First-principles data

With r²SCAN+rVV10, we obtain for RbCu3S2 (P-3m1) a ΔH_f of -0.57 eV/atom.
Calculations on BaSn2Bi (P4/mmm) with r²SCAN+rVV10 yield a ΔH_f of -0.45 eV/atom.
With HSE06+D3, we obtain for ZnWN2 (P63mc) a ΔH_f of -0.37 eV/atom.
Calculations on Pt3SiC32S16F48 (P-1) with r²SCAN+D4 yield a ΔH_f of -1.10 eV/atom.
With r²SCAN+rVV10, we obtain for Cd3Se2S (Cc) a ΔH_f of -0.74 eV/atom.
With r2SCAN meta-GGA, we obtain for SrMg2N2 (P-3m1) a ΔH_f of -0.87 eV/atom.
Calculations on copper(I) azide (I41/amd) with r²SCAN+rVV10 yield a ΔH_f of 0.56 eV/atom. In experiments on it, the formation enthalpy is 281 kJ/mol, or 0.728 eV per atom.
With r2SCAN meta-GGA, we obtain for Cr (Im-3m) (no spin) a ΔH_f of 0.26 eV/atom.